| crystal | space group | functional | result | expt. |
|---|---|---|---|---|
| Sc₃Ru₃AsP₂ | #189 | r²SCAN | bare conduction-electron plasma energy Ep 4.02 eV; lowest bare plasma energy over all polarisations 1.68 eV; energy of the lowest plasmon mode 20.74 eV; solar absorptivity of the opaque material 48 %; visible light transmission (VLT) through a 10 nm film 25 %; width of the hyperbolic region 0.61 eV | - |
| TaNbSn intermetallic | #107 | r²SCAN | bare conduction-electron plasma energy Ep 4.09 eV; lowest bare plasma energy over all polarisations 3.89 eV; energy of the lowest plasmon mode 7.61 eV; solar absorptivity of the opaque material 45 %; visible light transmission (VLT) through a 10 nm film 20 %; width of the hyperbolic region 0.00 eV | - |
| rubidium yttrium osmium oxide (Rb₂YOsO₆) | #225 | r²SCAN | bare conduction-electron plasma energy Ep 1.81 eV; energy of the lowest plasmon mode 1.12 eV; energy width of the transparent range above the plasmon 1.16 eV; solar absorptivity of the opaque material 70 %; visible light transmission (VLT) through a 10 nm film 77 %; mean ε2 over 800–2500 nm (interband only, no Drude term) 2.1 | - |
| Ca₂NiPt₂ intermetallic | #71 | r²SCAN | bare conduction-electron plasma energy Ep 3.54 eV; lowest bare plasma energy over all polarisations 2.67 eV; energy of the lowest plasmon mode 7.80 eV; −ε1/ε2 at 633 nm 0.11; solar absorptivity of the opaque material 46 %; visible light transmission (VLT) through a 10 nm film 34 % | - |
| Ta2VC2 | C2/m | r²SCAN | bare conduction-electron plasma energy Ep 3.96 eV; lowest bare plasma energy over all polarisations 3.28 eV; energy of the lowest plasmon mode 23.58 eV; solar absorptivity of the opaque material 45 %; visible light transmission (VLT) through a 10 nm film 25 %; width of the hyperbolic region 0.00 eV | - |
| BaMgAgZn₂ intermetallic | #44 | r²SCAN | bare conduction-electron plasma energy Ep 4.97 eV; lowest bare plasma energy over all polarisations 4.44 eV; energy of the lowest plasmon mode 9.24 eV; −ε1/ε2 at 633 nm 1.4; solar absorptivity of the opaque material 28 %; visible light transmission (VLT) through a 10 nm film 40 % | - |
| ZrRh2Pt | P4/mmm | r²SCAN | bare conduction-electron plasma energy Ep 5.62 eV; energy of the lowest plasmon mode 12.45 eV; solar absorptivity of the opaque material 41 %; visible light transmission (VLT) through a 10 nm film 19 %; width of the hyperbolic region 0.00 eV; mean ε2 over 800–2500 nm (interband only, no Drude term) 31 | - |
| NbW2Cr | F-43m | r²SCAN | bare conduction-electron plasma energy Ep 6.45 eV; energy of the lowest plasmon mode 15.77 eV; solar absorptivity of the opaque material 36 %; visible light transmission (VLT) through a 10 nm film 16 %; mean ε2 over 800–2500 nm (interband only, no Drude term) 40 | - |
| magnesium ruthenium silicide (MgRuSi) | #69 | r²SCAN | bare conduction-electron plasma energy Ep 1.54 eV; lowest bare plasma energy over all polarisations 1.02 eV; energy of the lowest plasmon mode 19.39 eV; solar absorptivity of the opaque material 58 %; visible light transmission (VLT) through a 10 nm film 45 %; width of the hyperbolic region 0.06 eV | - |
| Y2RuF2 | I4/mmm | r²SCAN | bare conduction-electron plasma energy Ep 2.62 eV; lowest bare plasma energy over all polarisations 0.80 eV; energy of the lowest plasmon mode 4.97 eV; energy width of the transparent range above the plasmon 0.00 eV; solar absorptivity of the opaque material 57 %; visible light transmission (VLT) through a 10 nm film 37 % | - |
| LaZnGeF | #129 | r²SCAN | bare conduction-electron plasma energy Ep 1.74 eV; lowest bare plasma energy over all polarisations 0.45 eV; energy of the lowest plasmon mode 13.32 eV; solar absorptivity of the opaque material 58 %; visible light transmission (VLT) through a 10 nm film 23 %; width of the hyperbolic region 0.00 eV | - |
| Ca₃Mg₂Zn intermetallic | #123 | r²SCAN | bare conduction-electron plasma energy Ep 5.24 eV; lowest bare plasma energy over all polarisations 5.15 eV; energy of the lowest plasmon mode 10.38 eV; −ε1/ε2 at 633 nm 0.72; solar absorptivity of the opaque material 30 %; visible light transmission (VLT) through a 10 nm film 40 % | - |
| titanium palladium telluride (TiPd₆Te) | #123 | r²SCAN | bare conduction-electron plasma energy Ep 3.60 eV; lowest bare plasma energy over all polarisations 3.29 eV; solar absorptivity of the opaque material 40 %; visible light transmission (VLT) through a 10 nm film 17 %; width of the hyperbolic region 0.00 eV; mean ε2 over 800–2500 nm (interband only, no Drude term) 34 | - |
| Ta2NbWB4 | Amm2 | r²SCAN | bare conduction-electron plasma energy Ep 5.44 eV; lowest bare plasma energy over all polarisations 4.76 eV; −ε1/ε2 at 633 nm 0.06; solar absorptivity of the opaque material 41 %; visible light transmission (VLT) through a 10 nm film 23 %; mean ε2 over 800–2500 nm (interband only, no Drude term) 31 | - |
| Mg₄Pd₅Pt₄ intermetallic | #87 | r²SCAN | bare conduction-electron plasma energy Ep 3.48 eV; lowest bare plasma energy over all polarisations 3.35 eV; −ε1/ε2 at 633 nm 0.42; solar absorptivity of the opaque material 35 %; visible light transmission (VLT) through a 10 nm film 23 %; width of the hyperbolic region 0.00 eV | - |
| Sc2Bi | I4/mmm | r²SCAN | bare conduction-electron plasma energy Ep 2.60 eV; lowest bare plasma energy over all polarisations 2.30 eV; energy of the lowest plasmon mode 14.09 eV; solar absorptivity of the opaque material 58 %; visible light transmission (VLT) through a 10 nm film 39 %; width of the hyperbolic region 0.00 eV | - |
| zirconium molybdenum boride (ZrMo₂B₄) | #71 | r²SCAN | bare conduction-electron plasma energy Ep 5.54 eV; lowest bare plasma energy over all polarisations 5.26 eV; energy of the lowest plasmon mode 23.11 eV; −ε1/ε2 at 633 nm 0.19; solar absorptivity of the opaque material 38 %; visible light transmission (VLT) through a 10 nm film 23 % | - |
| EuAg₅In intermetallic | #62 | r²SCAN | bare conduction-electron plasma energy Ep 3.16 eV; lowest bare plasma energy over all polarisations 2.73 eV; energy of the lowest plasmon mode 8.65 eV; −ε1/ε2 at 633 nm 1.0; solar absorptivity of the opaque material 28 %; visible light transmission (VLT) through a 10 nm film 31 % | - |
| zirconium aluminum oxide (Zr₉Al₄O₃) | #194 | r²SCAN | bare conduction-electron plasma energy Ep 1.80 eV; lowest bare plasma energy over all polarisations 1.64 eV; energy of the lowest plasmon mode 15.58 eV; solar absorptivity of the opaque material 45 %; visible light transmission (VLT) through a 10 nm film 21 %; width of the hyperbolic region 0.00 eV | - |
| HfVFe intermetallic | #74 | r²SCAN | bare conduction-electron plasma energy Ep 3.90 eV; lowest bare plasma energy over all polarisations 3.71 eV; energy of the lowest plasmon mode 9.20 eV; −ε1/ε2 at 633 nm 0.07; solar absorptivity of the opaque material 40 %; visible light transmission (VLT) through a 10 nm film 16 % | - |
| Mg₅AgZn₂ intermetallic | #140 | r²SCAN | bare conduction-electron plasma energy Ep 5.31 eV; lowest bare plasma energy over all polarisations 5.22 eV; energy of the lowest plasmon mode 10.98 eV; −ε1/ε2 at 633 nm 2.1; solar absorptivity of the opaque material 14 %; visible light transmission (VLT) through a 10 nm film 22 % | - |
| Ir3AuZn4 | I4/mmm | r²SCAN | bare conduction-electron plasma energy Ep 5.71 eV; lowest bare plasma energy over all polarisations 5.45 eV; energy of the lowest plasmon mode 19.29 eV; −ε1/ε2 at 633 nm 0.22; solar absorptivity of the opaque material 39 %; visible light transmission (VLT) through a 10 nm film 25 % | - |
| La3Si4 | Immm | r²SCAN | bare conduction-electron plasma energy Ep 3.23 eV; lowest bare plasma energy over all polarisations 2.51 eV; energy of the lowest plasmon mode 13.62 eV; solar absorptivity of the opaque material 48 %; visible light transmission (VLT) through a 10 nm film 32 %; width of the hyperbolic region 0.00 eV | - |
| CaAuIn intermetallic | #194 | r²SCAN | bare conduction-electron plasma energy Ep 5.57 eV; lowest bare plasma energy over all polarisations 5.10 eV; energy of the lowest plasmon mode 10.39 eV; −ε1/ε2 at 633 nm 0.31; solar absorptivity of the opaque material 35 %; visible light transmission (VLT) through a 10 nm film 30 % | - |
| Sr3Ni2Sn4 | C2/m | r²SCAN | bare conduction-electron plasma energy Ep 2.97 eV; lowest bare plasma energy over all polarisations 2.06 eV; energy of the lowest plasmon mode 11.88 eV; solar absorptivity of the opaque material 50 %; visible light transmission (VLT) through a 10 nm film 33 %; width of the hyperbolic region 0.00 eV | - |
| Ca2LaRu | Cmcm | r2SCAN+rVV10 | bare conduction-electron plasma energy Ep 2.65 eV; lowest bare plasma energy over all polarisations 2.33 eV; energy of the lowest plasmon mode 10.84 eV; −ε1/ε2 at 633 nm 0.09; solar absorptivity of the opaque material 45 %; visible light transmission (VLT) through a 10 nm film 30 % | - |
| Sc4ZnC2Sb | P-6m2 | r²SCAN | bare conduction-electron plasma energy Ep 3.76 eV; lowest bare plasma energy over all polarisations 0.80 eV; energy of the lowest plasmon mode 13.32 eV; solar absorptivity of the opaque material 46 %; visible light transmission (VLT) through a 10 nm film 34 %; width of the hyperbolic region 0.00 eV | - |
| Ti (titanium) | #166 | r²SCAN | bare conduction-electron plasma energy Ep 3.99 eV; lowest bare plasma energy over all polarisations 3.65 eV; energy of the lowest plasmon mode 6.52 eV; −ε1/ε2 at 633 nm 0.12; solar absorptivity of the opaque material 40 %; visible light transmission (VLT) through a 10 nm film 20 % | Ti (P63/mmc): plasma energy 2.52 eV (Drude fit by eye to infrared optical constants) |
| barium magnesium palladium germanide (Ba₂MgPd₄Ge₃) | #115 | r²SCAN | bare conduction-electron plasma energy Ep 4.08 eV; lowest bare plasma energy over all polarisations 3.18 eV; energy of the lowest plasmon mode 11.90 eV; −ε1/ε2 at 633 nm 0.55; solar absorptivity of the opaque material 40 %; visible light transmission (VLT) through a 10 nm film 42 % | - |
| Ti₅MoIr₄ intermetallic | #123 | r²SCAN | bare conduction-electron plasma energy Ep 4.25 eV; lowest bare plasma energy over all polarisations 2.15 eV; energy of the lowest plasmon mode 11.39 eV; solar absorptivity of the opaque material 41 %; visible light transmission (VLT) through a 10 nm film 19 %; width of the hyperbolic region 0.00 eV | - |
| YMg3Ga2 | Immm | r²SCAN | bare conduction-electron plasma energy Ep 2.56 eV; lowest bare plasma energy over all polarisations 2.49 eV; energy of the lowest plasmon mode 12.92 eV; −ε1/ε2 at 633 nm 0.04; solar absorptivity of the opaque material 39 %; visible light transmission (VLT) through a 10 nm film 16 % | - |
| Y₄PS₃ | #221 | r²SCAN | bare conduction-electron plasma energy Ep 5.74 eV; energy of the lowest plasmon mode 2.33 eV; energy width of the transparent range above the plasmon 0.00 eV; −ε1/ε2 at 633 nm 2.5; solar absorptivity of the opaque material 34 %; visible light transmission (VLT) through a 10 nm film 85 % | - |